First-principles data

Task: estimate the PBEsol result for ordered AlP₀.₅As₀.₅ (#160).
Answer: shear modulus (Hill average) 42.42 GPa, Young's modulus (Hill average) 108.0 GPa, elastic constant C11 144.0 GPa, elastic constant C12 51.17 GPa and elastic constant C13 42.19 GPa

Q: What does PBE give for ordered Mg₂Sn₀.₂₅Si₀.₇₅ (#221)?
A: The shear modulus (Hill average) is 37.91 GPa, the Young's modulus (Hill average) is 91.07 GPa, the highest zone-centre vibration of the computed cell is 323.1 cm⁻¹, the energy of mixing from Mg2Si and Mg2Sn in the Fm-3m structure is 15.96 meV/atom, the Poisson's ratio (Hill average) is 0.201 and the longitudinal speed of sound in a polycrystal is 6.446 km/s.

Q: What does PET-OMAD-S (machine-learned potential) give for AlWCN (#156)?
A: The shear modulus (Hill average) is 51.49 GPa, the Young's modulus (Hill average) is 143.1 GPa, the elastic constant C11 is 311.5 GPa, the elastic constant C12 is 176.4 GPa, the elastic constant C13 is 144.8 GPa and the elastic constant C33 is 403.6 GPa.

Task: estimate the PBEsol result for Nb₃Sb (#223).
Answer: shear modulus (Hill average) 89.18 GPa, Young's modulus (Hill average) 231.0 GPa, elastic constant C11 336.2 GPa, elastic constant C12 113.4 GPa, elastic constant C44 76.81 GPa and Poisson's ratio (Hill average) 0.295

Task: estimate the PBEsol result for rubidium hexafluorosilicate (Rb₂SiF₆) (#225).
Answer: shear modulus (Hill average) 8.94 GPa, Young's modulus (Hill average) 23.45 GPa, elastic constant C11 32.10 GPa, elastic constant C12 15.10 GPa and elastic constant C44 9.24 GPa

Q: What does PBE give for hexagonal LaCl3 (P63/m)?
A: The shear modulus (Hill average) is 15.95 GPa, the Young's modulus (Hill average) is 40.97 GPa, the elastic constant C11 is 43.35 GPa, the elastic constant C12 is 17.31 GPa and the elastic constant C13 is 28.06 GPa.

Q: What does PET-OMAD-S (machine-learned potential) give for ordered Mg₀.₅Hg₀.₅Se (#160)?
A: The shear modulus (Hill average) is 12.63 GPa, the Young's modulus (Hill average) is 34.80 GPa, the elastic constant C11 is 70.16 GPa, the elastic constant C12 is 40.31 GPa, the elastic constant C13 is 34.25 GPa and the elastic constant C33 is 68.38 GPa.

Task: estimate the PBEsol result for AlBP₂ (#156) (uniaxial strain ∥ [11̄00]: -3%).
Answer: shear modulus (Hill average) 68.77 GPa, Young's modulus (Hill average) 171.5 GPa, energy relative to the unstrained cell 8.399 meV/atom, uniaxial stress, positive in tension -5.423 GPa, Poisson's ratio (Hill average) 0.247 and longitudinal speed of sound in a polycrystal 8.741 km/s

Q: What does PET-OMat-S (machine-learned potential) give for Ga₂AlPN₂ (#119)?
A: The shear modulus (Hill average) is 70.06 GPa, the Young's modulus (Hill average) is 177.7 GPa, the elastic constant C11 is 244.2 GPa, the elastic constant C12 is 51.01 GPa, the elastic constant C13 is 98.41 GPa and the elastic constant C33 is 169.5 GPa.

Task: estimate the LDA result for zincblende zinc sulfide.
Answer: shear modulus (Hill average) 36.73 GPa, Young's modulus (Hill average) 96.49 GPa, elastic constant C11 115.5 GPa, elastic constant C12 71.52 GPa, elastic constant C44 51.81 GPa and Poisson's ratio (Hill average) 0.313
In experiments on ZnS (F-43m), the shear modulus is 33 GPa (cubic, polycrystal, 293 K, isotropic average from single-crystal data), the Young's modulus is 74.5 GPa (Cleartran grade), the C11 is 107.9 GPa (cubic, single crystal, 298 K), the C12 is 65.3 GPa (single crystal, 300 K), the C44 is 43.6 GPa (cubic, single crystal) and the Poisson's ratio is 0.31 (sphalerite).

Q: What does PET-OMAD-S (machine-learned potential) give for L12 zirconium trialuminide?
A: The shear modulus (Hill average) is 58.13 GPa, the Young's modulus (Hill average) is 145.0 GPa, the elastic constant C11 is 154.5 GPa, the elastic constant C12 is 65.89 GPa, the elastic constant C44 is 69.73 GPa and the Poisson's ratio (Hill average) is 0.247.
Experiment gives ZrAl3 (I4/mmm) a Young's modulus of 200 GPa (295 K, Berkovich nanoindentation) and a Poisson's ratio of 0.19 (single crystal).

Task: estimate the PET-OMAD-S (machine-learned potential) result for Nb2CSi (P-6m2).
Answer: shear modulus (Hill average) 100.4 GPa, Young's modulus (Hill average) 257.3 GPa, elastic constant C11 288.8 GPa, elastic constant C12 163.4 GPa, elastic constant C13 117.5 GPa and elastic constant C33 395.9 GPa

Task: estimate the PBEsol result for zinc-blende GaAs (F-43m) (+2.4% uniaxial strain along [110]).
Answer: shear modulus (Hill average) 42.26 GPa, Young's modulus (Hill average) 104.4 GPa, energy relative to the unstrained cell 4.160 meV/atom, Poisson's ratio (Hill average) 0.235 and longitudinal speed of sound in a polycrystal 4.833 km/s
Experimentally, unstrained GaAs (F-43m) has a shear modulus of 46.6 GPa, a Young's modulus of 123 GPa, a Poisson's ratio of 0.24 and a longitudinal speed of sound of 5.2 km/s (293 K).

Q: What does MACE-MPA-0 (machine-learned potential) give for YAlNAs (P3m1)?
A: The shear modulus (Hill average) is 16.71 GPa, the Young's modulus (Hill average) is 46.87 GPa, the elastic constant C11 is 136.1 GPa, the elastic constant C12 is 85.72 GPa, the elastic constant C13 is 51.95 GPa and the elastic constant C33 is 95.74 GPa.

Task: estimate the PBEsol result for BaGaSiH (#156).
Answer: shear modulus (Hill average) 42.22 GPa, Young's modulus (Hill average) 100.1 GPa, elastic constant C11 135.3 GPa, elastic constant C12 26.03 GPa and elastic constant C13 28.15 GPa

Q: What does PBEsol give for ZrSiC₂ (#156)?
A: The shear modulus (Hill average) is 52.63 GPa, the Young's modulus (Hill average) is 142.7 GPa, the elastic constant C11 is 272.0 GPa, the elastic constant C12 is 92.10 GPa and the elastic constant C13 is 132.2 GPa.